Computed values

compound  symmetry  case  method  remark  result  experiment
zinc blende AlN with Ge on 12.5% of the cation sites and compensating vacancies on 4.17% of the cation sites  -  stress-free, one quasi-random Al40Ge6N48 cell  LDA  not checked against measurements  lattice parameter a 4.353 angstrom  -
HfO2:Ti (Pca2₁, Ti on 6.25% of cation sites)  -  (111) epitaxial film, +2% biaxial strain, alloy modeled by one Hf30Ti2O64 SQS  LDA  not checked against measurements  lattice parameter a 5.224 angstrom; cell length b 4.996 angstrom; lattice constant c 5.010 angstrom  -
wurtzite AlN containing 27.1 at.% scandium relative to total cations  -  (0001) epitaxial film, +1% biaxial strain, alloy modeled by one Al35Sc13N48 SQS  PBEsol  not checked against measurements  lattice parameter a 3.267 angstrom; lattice constant c 4.934 angstrom  -
zb-AlN with 12.5% of the cations replaced by Zn and 4.17% of the N sites left vacant for charge compensation  -  fully relaxed, single Al42Zn6N46 SQS  r²SCAN  not checked against measurements  lattice parameter a 4.412 angstrom  -
zinc- and titanium-codoped wurtzite AlN, with 16.7% and 16.7% of cation sites occupied, respectively  -  (0001) epitaxial film, +3% biaxial strain, alloy modeled by one Al32Zn8Ti8N48 SQS  PBEsol  not checked against measurements  lattice parameter a 3.263 angstrom; lattice constant c 4.878 angstrom  -
layered hexagonal Al0.75Sc0.25N doped with 2.08 cat% Y, held flat  -  fully relaxed, single Al35Sc12YN48 SQS  LDA  not checked against measurements  lattice parameter a 3.391 angstrom; lattice constant c 4.218 angstrom  -
gallium- and gadolinium-codoped wurtzite AlN, with 16.7% and 16.7% of cation sites occupied, respectively  -  fully relaxed, single Al32Ga8Gd8N48 SQS  HSE06  not checked against measurements  lattice parameter a 3.244 angstrom; lattice constant c 5.138 angstrom  -
C49 titanium disilicide  Cmcm, #63  -  PBEsol  -  lattice parameter a 3.5151 angstrom; unit cell dimension b 13.3481 angstrom; lattice parameter c 3.5569 angstrom  TiSi2 (Cmcm): a = 3.55, b = 13.49, c = 3.55 Å (film, X-ray diffraction, on the paper's own axes)
A15 Mo3Sn  Pm-3n, #223  -  r²SCAN  -  lattice parameter a 5.093 angstrom  a = 5.09 Å (A15)
rock salt GaN with Sc on 29.2% of the cation sites  -  stress-free, one quasi-random Ga34Sc14N48 cell  r²SCAN  -  lattice parameter a 4.311 angstrom  -
wurtzite GaN containing 8.33 at.% boron relative to total cations  -  (0001) epitaxial film, +3% biaxial strain, alloy modeled by one Ga44B4N48 SQS  r2SCAN+rVV10  not checked against measurements  lattice parameter a 3.219 angstrom; lattice constant c 5.019 angstrom  -
polar orthorhombic (Pca21) HfO2 with La on 6.25% of the cation sites and compensating vacancies on 1.56% of the O sites  -  (111) epitaxial film, -3% biaxial strain, alloy modeled by one Hf30La2O63 SQS  LDA  not checked against measurements  lattice parameter a 5.147 angstrom; cell length b 4.963 angstrom; lattice constant c 5.023 angstrom  -
polar orthorhombic (Pca21) Hf0.5Zr0.5O2 with Er on 12.5% of the cation sites and compensating vacancies on 3.12% of the O sites  -  fully relaxed, single Hf14Zr14Er4O62 SQS  PBEsol  not checked against measurements  lattice parameter a 5.244 angstrom; cell length b 5.070 angstrom; lattice constant c 5.114 angstrom  -
zinc and molybdenum co-doped AlN, rocksalt phase, at 6.25% and 2.08% of the cation sites, respectively  -  fully relaxed, single Al44Zn3MoN48 SQS  r2SCAN+rVV10  not checked against measurements  lattice parameter a 4.062 angstrom  -
Li3Al2  R-3m, #166  -  r²SCAN  -  a_hex 4.451 angstrom; cell dimension c referred to hexagonal axes 14.153 angstrom  -
HfO2:Si (polar orthorhombic, Pca2_1) with Si on 6.25% of cation sites and 3.12% of O sites vacant, the vacancies uncompensated  -  fully relaxed, single Hf30Si2O62 SQS  r2SCAN+rVV10  not checked against measurements  lattice parameter a 5.234 angstrom; cell length b 4.981 angstrom; lattice constant c 4.983 angstrom  -